Q: What does PBE+D3 give for an As dopant on a P site (AsP) (3-fold site) in Al5BN4P2 (#156) (1/8 substitution) (remark: doubtful: it includes the strain energy of another functional's geometry)?
A: The substitution energy E_sub is 0.80 eV.

Q: What does r²SCAN give for a neutral Ta monovacancy (VTa) in a sheet of TaMoS4 (calculated in a cell of 36 atoms)?
A: The workfunction is 6.12 eV.

Q: What does r²SCAN give for a neutral W monovacancy (VW) (next to 1 Mo and 7 W) in W6Mo (#12) (calculated in a cell of 28 atoms)?
A: The mean outward displacement of first-shell atoms from the defect site is -0.023 Å and the largest displacement of a host atom is 0.035 Å.

Task: estimate the GGA-PBEsol result for a Sn dopant on an As site (SnAs) in B3P2As (#44) (1/5 substitution).
Answer: substitution energy E_sub 2.27 eV

Q: What does LDA give for the (110) TiSnS4 surface (#74) (7.5 Å thin film) (remark: doubtful: it includes the strain energy of another functional's geometry)?
A: The surface formation energy is 0.45 J/m².

In the lab, CsPbBr3 (Pm-3m) shows a volume of 40.45 Å³/atom (diffraction).
Task: estimate the GGA-PBE result for alpha-caesium lead bromide.
Answer: V/N 43.2 A^3/atom

Task: estimate the LDA result for the (100) TaNbP2 surface (#44) (6.6 Å thin film).
Answer: workfunction 4.90 eV

Q: What does LDA give for the (001) surface of Ti3CN2 (I4/mmm) (12.7 Å film) (remark: doubtful: it includes the strain energy of another functional's geometry)?
A: The surface formation energy is 1.58 J/m².

Task: estimate the GGA-PBEsol result for the (11-20) surface of delafossite PdCoO2 (R-3m) (4.2 Å film).
Answer: nearest-neighbor distance averaged over all atoms 1.858 Å, height difference between the highest and lowest nuclei in the film 2.755 Å and min. internuclear distance 1.812 Å

Task: estimate the GGA-PBEsol result for the (100) InGaTe5 surface (#82) (4.0 Å thin film) (remark: doubtful: the cell's symmetry or starting geometry may have kept it from a lower structure).
Answer: surface formation energy 0.28 J/m²

Task: estimate the PW91 result for TiMoW2Ge8 (#6).
Answer: DOS within ~0.4 eV of E_F 0.342 states/eV per atom

Task: estimate the GGA-PBE result for the (10-11) Li2SnN2 surface (#164) (5.1 Å thin film).
Answer: CBM depth below vacuum 2.70 eV

Task: estimate the r²SCAN result for an Ir dopant on a Pt site (IrPt) in half-Heusler TiPtGe (#216) (1/8 substitution) (remark: doubtful: the moment doesn't fit the electron count, so bands are partly filled on this k-mesh).
Answer: net spin magnetic moment per cell 0.778 Bohr magnetons and max. atomic spin moment m_s 0.099 Bohr magnetons

Task: estimate the GGA-PBE result for TaNbTe8 (#89) (remark: doubtful: the cell and its end members may not have kept one structure).
Answer: energy relative to the composition-weighted average of NbTe4 and TaTe4 in their P4/mcc forms -0.838 meV per atom

Q: What does PBE+D3(BJ) give for In3GaSe2S2 (Pm)?
A: The calculated energy band gap is 0.54 eV.

Q: What does GGA-PBE give for the (100) La2NiS4 surface (#139) (4.7 Å thin film)?
A: The nearest-neighbor distance averaged over all atoms is 2.505 Å, the height difference between the highest and lowest nuclei in the film is 2.850 Å and the min. internuclear distance is 2.135 Å.

Q: What does MACE-MPA-0 (machine-learned potential) give for a neutral Bi antisite on the Sb site (BiSb) in a sheet of SnBiSbTe4 (28-atom supercell, elemental reference states)?
A: The E_f is -0.30 eV.

Task: estimate the SevenNet-0 (machine-learned potential) result for an isolated sheet of HfZr2TiS8.
Answer: mixing energy relative to isostructural Hf3TiS8 and Zr3TiS8 sheets 0.252 meV per atom

In experiments on PbS (Fm-3m), the electron affinity is 4.6 eV (300 K).
Q: What does LDA give for the (001) B1 lead sulphide surface (5.9 Å thin film)?
A: The CBM depth below vacuum is 3.01 eV.

Task: estimate the PBEsol+D3 result for the (010) surface of Ga2AlAs2Sb (Cm) (8.4 Å film).
Answer: CBM depth below vacuum 3.90 eV

In the lab, SiO2 (amorphous) shows a mean surface energy of 0.26 J/m² (296 K, total surface energy (enthalpy), heat of solution).
Q: What does GGA-PBE give for the (100) alpha-cristobalite silicon(IV) oxide surface (#92) (7.6 Å thin film) (remark: doubtful: it includes the strain energy of another functional's geometry)?
A: The surface formation energy is 0.55 J/m².

Q: What does PBEsol+D3 give for antiperovskite Ca3SnO (Pm-3m) (remark: doubtful)?
A: The polycrystalline longitudinal sound velocity is 5.821 km s⁻¹, the transverse sound velocity v_t of the polycrystalline aggregate is 3.653 km s⁻¹ and the Debye characteristic temperature from elastic data is 431.5 K.

Task: estimate the PBE+D3(BJ) result for a neutral S antisite on the Sn site (SSn) (site 1 of 2) in TiSn2S3Se3 (#156) (36-atom supercell, elemental reference states).
Answer: E_f 2.15 eV

Task: estimate the GGA-PBE result for a Pb dopant on an In site (PbIn) in InAl3C3 (#187) (1/4 substitution) (remark: doubtful: it includes the strain energy of another functional's geometry).
Answer: substitution energy E_sub 0.62 eV